First-principles data

Calculations on InNi2ZrCd (Cmmm) (+1% uniaxial strain along [001], other dimensions held) with r2SCAN yield a N(E) within ~0.2 eV of E_F of 0.567 states/eV per atom.
Calculations on AlGa2LuO6 (Cm) with PBE+D3(BJ) (remark: doubtful: it includes the strain energy of another functional's geometry) yield a formation enthalpy of -2.60 eV/atom.
With PBE, we obtain for GaLaLi2 (Fm-3m) (remark: doubtful) a N(E) within ~0.2 eV of E_F of 0.289 states/eV per atom.
Calculations on NbFeSe4 (P2/m) with LDA yield a N(E) within ~0.2 eV of E_F of 0.542 states/eV per atom, a spin polarization near the Fermi level of -44.13 % and a maximum site-projected spin moment of 0.824 μB.
Calculations on Hf2Zr2SnS10 (P-3m1) (-0.75% biaxial strain in the (0001) plane) with r2SCAN+rVV10 yield a conduction-band effective mass of 0.61 m_e.
Calculations on AlIn2B3N6 (P3m1) with r2SCAN+D3(BJ) yield a mean atomic volume of 10.8 Å3/atom.
With LDA, we obtain for Bi2Cd3S2Cl8 (C2/m) a mean atomic volume of 23.9 Å3/atom.
With LDA, we obtain for Ag6InSn (P4/mmm) (+3% biaxial strain in the (001) plane) an a-axis length of 5.960 Å, a c-axis lattice parameter of 3.947 Å, a density of 10.43 g/cc, an average nearest-neighbor distance of 2.880 Å, a distance from tin to the closest atom in its first coordination shell of 2.902 Å and a d_max from Sn to its first coordination shell of 2.980 Å.
With HSE06@PBE, we obtain for spinel zinc gallate (Fd-3m) (+3.6% uniaxial strain along [111], other dimensions held) a computed band gap of 3.91 eV.
With LDA, we obtain for Mg2Li (P-3m1) a N(E) within ~0.2 eV of E_F of 0.427 states/eV per atom.
Calculations on Cu2NbTi (P4mm) with SevenNet-0 (machine-learned potential) yield a single-crystal elastic constant C44 of 49.45 GPa and a Hill-averaged Poisson ratio of 0.421.
Calculations on InGe (F-43m) with PBEsol yield a mean atomic volume of 28.6 Å3/atom.
Calculations on Be3Na2S4 (P-6m2) (+2.4% biaxial strain in the (0001) plane) with GW (G0W0@PBEsol) yield a computed smallest direct gap of 4.163 eV.
Calculations on GaAlB2N4 (Amm2) (+2% uniaxial strain along [001], other dimensions held) with PBEsol yield a conduction-band effective mass of 0.48 m_e.
Calculations on SbGaSe2Te (Cm) (+2% biaxial strain in the (100) plane, other dimensions held) with PBE+D3(BJ) (remark: doubtful) yield a N(E) within ~0.2 eV of E_F of 0.143 states/eV per atom.
Calculations on GaScN2 (Imma) with SevenNet-l3i5 (machine-learned potential) yield a mean atomic volume of 10.8 Å3/atom.
Calculations on CrSi2 (chromium disilicide) (P6_422) with PET-OMAD-S (machine-learned potential) yield a mean atomic volume of 11.6 Å3/atom. In the lab, it shows a volume of 12.02 Å³/atom (diffraction).
With PET-OMat-S (machine-learned potential), we obtain for V5Si3 (P63/mcm) a mean atomic volume of 13.3 Å3/atom. When V5Si3 (I4/mcm) is measured, the volume is 13.21 Å³/atom (diffraction).
Calculations on ReTiSSe3 (P3m1) with PBE+D3(BJ) yield a mean atomic volume of 19.7 Å3/atom.
Calculations on Bi2Pb2Ca (P-3m1) with PET-OMAD-S (machine-learned potential) (remark: without LO-TO splitting) yield a highest optical phonon frequency at Γ of 110 cm⁻¹.
Calculations on TiHfC2 (R-3m) with optB88-vdW (remark: doubtful: it includes the strain energy of another functional's geometry) yield a formation enthalpy of -1.00 eV/atom.
With revTPSS, we obtain for 1T-hafnium diselenide (P-3m1) a computed smallest direct gap of 1.409 eV. In experiments on it, the smallest direct gap is 2.02 eV (1T, reflectivity).
Calculations on Cu2Mg5O7 (I4/mmm) with PBE yield a formation enthalpy of -2.07 eV/atom.
Calculations on In6P4SbAs (Cm) with GFN1-xTB (tight binding) yield a mean atomic volume of 27.8 Å3/atom.